Task: estimate the PBE0@PBE result for rhombohedral ordered PbS₀.₅Se₀.₅(112̄0) surface [R3̄m] (t_film = 10.8 Å).
Answer: calculated E_g^dir 1.243 eV
As measured, bulk PbS0.5Se0.5 (alloy, Fm-3m) has a band gap of 0.33 eV (300 K).

Task: estimate the PBEsol result for LiFe6Ge4 [R-3m].
Answer: volume 12.4 Å³ per atom
When LiFe6Ge4 (R-3m) is measured, the volume is 13.13 Å³/atom (diffraction).

Q: What does TPSS give for rhombohedral NbTiC₂ [R3̄m]?
A: The average DOS within approximately ±0.4 eV of the Fermi level is 0.319 states/eV per atom.

Task: estimate the r2SCAN result for cubic ordered Hf₀.₂₅Zr₀.₇₅N [Pm3̄m].
Answer: v_t (polycrystal) 4.258 km s⁻¹ and Debye temperature (elastic) 616.3 K